## ordered Ba0.5Sr0.5ZrO3 [Fm-3m]
MS2 results
calculated band gap: 3.54 eV

## MoSeTe [P-3m1], atomically thin sheet, 3-layer
HSE06@PBE results
calculated band gap: 0.89 eV

## ordered SnS0.5Se1.5 [P2_1/m], atomically thin sheet, 2-layer
PBE0@PBE results
calculated band gap: 2.14 eV

## orthorhombic GeSe
HSE06@PBE results
calculated band gap: 1.20 eV
experimental value: band gap = 1.16 eV (orthorhombic)

## CsCl-type VMn
DFT-LDA results
calculated band gap: 0.00 eV

## Mn2Fe2Ni3Pt9 [I4/mmm]
GGA-PBE results
calculated band gap: 0.00 eV

## PTaO4 [Cmmm]
GGA-PBEsol results
calculated band gap: 0.00 eV

## NbSSe [R3m]
DFT-LDA results
calculated band gap: 0.00 eV

## Ag, (0001)-oriented film, t ≈ 14 Å, outermost Ag atoms replaced with Ti
WC results
calculated band gap: 0.00 eV

## Pt2Ni3Cu [P2/m]
GGA-PBEsol results
calculated band gap: 0.00 eV

## LiFeAs [P4/nmm]
revPBE results
calculated band gap: 0.00 eV

## In2Te5 [I4/m]
LDA (VWN) results
calculated band gap: 0.74 eV

## ordered HgSe0.5Te0.5 [Pmc2_1], (110) surface plane, 7.8 Å slab
HSEsol results
calculated band gap: 1.22 eV

## zinc-blende SiGe [F-43m]
GGA-PBEsol results
calculated band gap: 0.46 eV
experimental value: Si0.5Ge0.5 (alloy, amorphous): optical gap = 1.45 eV (film, hydrogenated a-Si,Ge:H, about 50 at.% Ge, glow discharge, Tauc plot)

## ordered MgSn0.5Si0.5N2 [I-4], (100) surface plane, 4.7 Å slab
HSE06@PBE results
calculated band gap: 1.68 eV

## ordered In0.5Ga0.5ScO3 [R3]
GGA-PBEsol results
calculated band gap: 3.24 eV

## chalcopyrite LiAlTe2
HSE results
calculated band gap: 3.09 eV

## InAlO3 [R3m], (11-20) surface plane, 4.9 Å slab
HSE06@PBE results
calculated band gap: 2.77 eV

## In2CO [R3m], (11-20) surface plane, 5.5 Å slab
r²SCAN results
remark: doubtful: so small a gap may close between the k-points
calculated band gap: 0.04 eV

## Mg2ZnO3 [Immm]
HSE06@PBE results
calculated band gap: 4.76 eV

## Pd6Te5Se [R32]
GGA-PBEsol results
calculated band gap: 0.00 eV

## TiO2 [Pnma], (010) surface, 7.5 Å film
r²SCAN results
calculated band gap: 3.65 eV
experimental value: bulk TiO2 (I41/amd): band gap = 3.4 eV

## cubic CuTi2S4
HSEsol results
calculated band gap: 0.00 eV
experimental value: band gap = 0 eV (spinel, metallic, no gap)

## MoTe4Br [P-1], sheet, 2 layers
GGA-PBE results
calculated band gap: 0.97 eV

## M'-YTaO4, (010) surface plane, 10.8 Å slab
GGA-PBEsol results
calculated band gap: 4.13 eV
experimental value: YTaO4 (P2/c): optical gap = 5.1 eV (at an unstated temperature, from absorption and luminescence, on a powder)

## Na8TiSn3O12 [C2]
HSE results
calculated band gap: 4.49 eV

## AlVC2 [P63mc]
DFT-LDA results
calculated band gap: 0.54 eV

## NbWS4 [Pm], atomically thin sheet, 1L
PBE+D3(BJ) results
remark: doubtful: the gap is so narrow that the bands may be crossed or inverted
calculated band gap: 0.04 eV

## ThBi2 [P4/nmm], (100) surface plane, 6.8 Å slab
GGA-PBEsol results
calculated band gap: 0.00 eV

## WRuO4 [Cmmm], (010) surface plane, 3.4 Å slab
GGA-PBEsol results
calculated band gap: 0.00 eV

## PbTe [Fm-3m], (110) surface plane, 9.0 Å slab
r2SCAN+rVV10 results
calculated band gap: 1.13 eV
experimental value: bulk PbTe (rock salt, Fm-3m): band gap = 0.31 eV (300 K)

## SnSSe [P3m1], atomically thin sheet, 2-layer
rev-vdW-DF2 results
calculated band gap: 0.81 eV
experimental value: SnSSe (alloy, P-3m1): band gap = 1.59 eV (nanostructure, diffuse reflectance)